The (010) surface plane of ZnTa2Ti2 in Fmmm (t_film = 6.5 Å) was studied in PBEsol+DMFT, where its calculated band gap Eg equals 0.00 eV.
The (100) surface plane of Sc2BaAs2 in I4/mmm (t_film = 4.4 Å) was studied in vdW-DF3-opt1, where its calculated band gap Eg equals 0.00 eV.
Within HSE, the (10-10) surface plane of FeB4 (iron tetraboride) in P63/mmc (t_film = 4.9 Å) is found to have a calculated band gap Eg of 0.00 eV. In experiments on bulk FeB4 (Pnnm), the band gap is 0 eV (a metal, no gap).
Within r²SCAN, ordered HgS0.4Se0.4Te0.2 in I-4m2 is found to have a calculated band gap Eg of 0.00 eV.
Within HSE, the (110) surface plane of CuIrHfSc in F-43m (t_film = 4.5 Å) is found to have a calculated band gap Eg of 0.00 eV.
Within HISS, the (110) surface plane of ordered Ta0.5Nb0.5W in Fm-3m (t_film = 4.5 Å) is found to have a calculated band gap Eg of 0.00 eV.
A (10-10) film of Al3CoLa3Si2 (≈12-Å-thick layer, indices in the ordered crystal's lattice basis) was studied in GGA-PBEsol, where its calculated band gap Eg equals 0.00 eV.
A sheet of ThCaBr6 in Pmma (2-layer stack) was studied in HSEsol+SOC (remark: doubtful: the cell may not be fully relaxed), where its calculated band gap Eg equals 3.15 eV.
Ag2GeS3 in Cc was studied in HSEsol, where its calculated band gap Eg equals 1.45 eV. Measurements on Ag2GeS3 (Cmc21) find an optical gap of 2.04 eV (extrapolated as for an indirect gap, at an unstated temperature, by diffuse reflectance, on a polycrystalline sample).
Within v2-sregTM, the (100) surface plane of Ga2Co2Y in I4/mmm (t_film = 4.0 Å) is found to have a calculated band gap Eg of 0.00 eV.
Within HSE12, HfAu5Zn4 in P4/mmm is found to have a calculated band gap Eg of 0.00 eV.
Within r²SCAN, BaLaGeSn in Amm2 is found to have a calculated band gap Eg of 0.00 eV.
The (110) surface plane of MoW2Ta in P4mm (t_film = 9.0 Å) was studied in HSE12s, where its calculated band gap Eg equals 0.00 eV.
Within mTASK, the (101) surface plane of Hf5N4 in I4/m (t_film = 11.5 Å) is found to have a calculated band gap Eg of 0.00 eV.
The (0001) surface plane of In3Rh2 in P-3m1 (t_film = 10.9 Å) was studied in r²SCAN, where its calculated band gap Eg equals 0.00 eV.
Within MGGAC, a (101) film of Mg3RhAg2 (about 9 Å thick (on the ordered crystal's own axes), with Au for the outermost Ag) is found to have a calculated band gap Eg of 0.00 eV.
The (100) surface plane of TiZnBaSe4 in P4/nbm (t_film = 12.2 Å) was studied in GGA-PBEsol, where its calculated band gap Eg equals 1.66 eV.
The (100) surface plane of MnMgSi in P4/nmm (t_film = 5.7 Å) was studied in LDA, where its calculated band gap Eg equals 0.00 eV.
AlPt2Hf2Sb in I-42d was studied in N12, where its calculated band gap Eg equals 0.96 eV.
BaPtZn in P-6m2 was studied in HISS, where its calculated band gap Eg equals 0.00 eV.
The (001) surface plane of ordered Hf0.5Ti0.5N in I41/amd (t_film = 6.5 Å) was studied in LDA, where its calculated band gap Eg equals 0.00 eV.
The (001) surface plane of rock-salt strontium polonide (t_film = 6.8 Å) was studied in HISS+SOC, where its calculated band gap Eg equals 2.14 eV.
Within vdW-DF-cx, the (100) surface plane of Mo4W2Nb in Fmmm (t_film = 7.9 Å) is found to have a calculated band gap Eg of 0.00 eV.
Within HSE, the (100) surface plane of NiCuLaGe2 in P4/nmm (t_film = 4.2 Å) is found to have a calculated band gap Eg of 0.00 eV.